{"formula": "monoclinic PtPdS4", "sg": "P21/c", "case": "at the lattice parameters of PtPdSe4", "xc": "TM", "DOS within ~0.4 eV of E_F [states/eV per atom]": 0.148}
{"formula": "orthorhombic LaAlSe2", "sg": "Pmn21", "xc": "PBEsol", "remark": "without LO-TO splitting", "highest optical phonon frequency at Γ [cm⁻¹]": 328}
{"formula": "monoclinic Zr5Te", "sg": "C2/m", "xc": "PBEsol", "Θ_D (elastic) [K]": 220.8}
{"formula": "monoclinic Y3LuGa3B", "sg": "Cm", "xc": "r2SCAN", "cell volume per atom [Å³/atom]": 21.7}
{"formula": "tetragonal TaRu5Al4", "sg": "P4/mmm", "xc": "PBEsol", "elastic stiffness c33 [GPa]": 374.3, "elastic stiffness c44 [GPa]": 118.2, "ν (Hill average)": 0.280, "longitudinal sound velocity v_l (polycrystalline) [km/s]": 6.319, "shear sound speed (polycrystalline) [km/s]": 3.492, "Θ_D (elastic) [K]": 483.9}
{"formula": "rhombohedral BaSrPdMg", "sg": "R3m", "xc": "mBEEF", "remark": "doubtful", "average band velocity magnitude at E_F [10⁵ m/s]": 3.178}
{"formula": "kesterite CdAg2SnS4", "xc": "OFR2", "effective mass of electrons [m_e]": 0.10}
{"formula": "tetragonal ordered Rb0.5K1.5S", "sg": "P-4m2", "xc": "PET-OMAD-S (machine-learned potential)", "lowest zone-centre optic mode frequency (negative when imaginary) [cm⁻¹]": 63.42, "average κ_L at 300 K [W m⁻¹ K⁻¹]": 1.661, "κ_ph(300 K) perpendicular to the c axis [W m⁻¹ K⁻¹]": 1.749, "lattice contribution to the c-axis thermal conductivity at 300 K [W m⁻¹ K⁻¹]": 1.486, "lattice thermal conductivity (κ_xx + κ_yy + κ_zz)/3 at 300 K with one isotope per element [W m⁻¹ K⁻¹]": 1.665}
{"formula": "monoclinic Os2Se5", "sg": "C2/m", "xc": "rSCAN", "remark": "doubtful", "DOS within ~0.2 eV of E_F [states/eV per atom]": 0.384}
{"formula": "orthorhombic Pt3GeSi2", "sg": "C222", "xc": "r2SCAN", "remark": "doubtful", "DOS within ~0.2 eV of E_F [states/eV per atom]": 0.384, "G_Hill [GPa]": 9.54, "Hill Young's modulus E_H [GPa]": 28.10, "ν (Hill average)": 0.473, "longitudinal sound velocity v_l (polycrystalline) [km/s]": 3.869, "shear sound speed (polycrystalline) [km/s]": 0.879}
{"formula": "orthorhombic In2AlSb3", "sg": "C2221", "xc": "rSCAN", "remark": "doubtful: it includes the strain energy of another functional's geometry", "formation energy per atom [eV atom⁻¹]": -0.25}
{"formula": "SnZrCl6", "sg": "R-3", "case": "+0.8% uniaxial strain along [0001]", "xc": "PBEsol", "cell volume per atom [Å³/atom]": 27.4}
{"formula": "monoclinic Y10PN", "sg": "P2/m", "case": "+3% biaxial strain parallel to (001), zero out-of-plane strain", "xc": "HISS", "calculated VBM–CBM gap [eV]": 0.00}
{"formula": "W", "sg": "Im-3m", "case": "+0.75% uniaxial strain along [110]", "xc": "spline MEAM (force field)", "cell volume per atom [Å³/atom]": 16.3, "observed": "unstrained W (Im-3m): volume = 15.85 Å³/atom (298 K, diffraction)"}
{"formula": "cubic SrLaZnIn", "sg": "F-43m", "case": "at the lattice parameters of CaLaZnIn", "xc": "HSE06", "calculated VBM–CBM gap [eV]": 0.00}
{"formula": "tetragonal IrAgCu6", "sg": "P4/mmm", "xc": "MS-B86bl", "remark": "doubtful: it includes the strain energy of another functional's geometry", "formation energy per atom [eV atom⁻¹]": 0.10}
{"formula": "V6C3N2", "sg": "C2/m", "xc": "PBEsol", "resistivity ρ at 300 K [μΩ cm]": 36.8}
{"formula": "MoN", "sg": "P63/mmc", "case": "+1.5% uniaxial strain along [0001]", "xc": "AM05", "cell volume per atom [Å³/atom]": 9.8, "observed": "unstrained MoN (P63mc): volume = 10.01 Å³/atom (diffraction)"}
{"formula": "ScCo4Zn", "sg": "F-43m", "xc": "PBEsol", "cell volume per atom [Å³/atom]": 12.3}
{"formula": "trigonal ordered Cd0.75Hg0.25Se", "sg": "P3m1", "xc": "r2SCAN", "lowest zone-centre optic mode frequency (negative when imaginary) [cm⁻¹]": 21.45, "average κ_L at 300 K [W m⁻¹ K⁻¹]": 1.853, "κ_ph(300 K) perpendicular to the c axis [W m⁻¹ K⁻¹]": 2.088, "lattice contribution to the c-axis thermal conductivity at 300 K [W m⁻¹ K⁻¹]": 1.383, "lattice thermal conductivity (κ_xx + κ_yy + κ_zz)/3 at 300 K with one isotope per element [W m⁻¹ K⁻¹]": 1.874}
{"formula": "rhombohedral Ba2NiCd", "sg": "R3m", "xc": "LDA", "DOS within ~0.2 eV of E_F [states/eV per atom]": 0.807, "average band velocity magnitude at E_F [10⁵ m/s]": 3.183}
{"formula": "In2Al3As3Sb2", "sg": "Imm2", "xc": "vdW-DF-cx", "effective mass of electrons [m_e]": 0.05}
{"formula": "CsCl-type LiPd", "sg": "Pm-3m", "case": "biaxial ε_∥ = +1%, (111) plane", "xc": "r2SCAN", "cell volume per atom [Å³/atom]": 13.1, "observed": "unstrained LiPd (Pm-3m): volume = 13.31 Å³/atom (diffraction)"}
{"formula": "tetragonal TaTi2W3", "sg": "P4/mmm", "xc": "PBEsol", "remark": "without LO-TO splitting", "highest optical phonon frequency at Γ [cm⁻¹]": 263}
{"formula": "rhombohedral TlAu2Sb", "sg": "R-3m", "xc": "LAK", "remark": "doubtful: it includes the strain energy of another functional's geometry", "formation energy per atom [eV atom⁻¹]": 0.05}
{"formula": "Nb2O5", "sg": "C2/m", "case": "+1.6% uniaxial strain along [100], other dimensions held", "xc": "SOGGA11", "remark": "doubtful: it relaxed to a cell whose proportions differ from the given one's by over 8%", "E_strain [meV per atom]": 1.560, "longitudinal stress in uniaxial tension (+) or compression (−) [GPa]": 2.413}
{"formula": "GaPSiS", "sg": "P3m1", "xc": "PBEsol+D3(BJ)", "formation energy per atom [eV atom⁻¹]": -0.40}
{"formula": "triclinic Na2La4Ta2S11O", "sg": "P1", "case": "pressure: 4.5 GPa", "xc": "PET-OMat-S (machine-learned potential)", "cell volume per atom [Å³/atom]": 21.2}
{"formula": "rhombohedral ordered Mg0.5Zn0.5Se", "sg": "R3m", "xc": "PBEsol", "K_0 [GPa]": 55}
{"formula": "L10 MnPd", "sg": "P4/mmm", "xc": "PBEsol", "remark": "not the ground state", "magnetic moment [μ_B/atom]": 2.20}
{"formula": "Nb3Hg", "sg": "Pm-3n", "xc": "SevenNet-0 (machine-learned potential)", "longitudinal sound velocity v_l (polycrystalline) [km/s]": 4.713, "shear sound speed (polycrystalline) [km/s]": 2.019, "Θ_D (elastic) [K]": 255.8}
{"formula": "cubic ordered Mg0.75Hg0.25Te", "sg": "P-43m", "case": "pressure: 2 GPa", "xc": "HSE06", "calculated VBM–CBM gap [eV]": 2.06}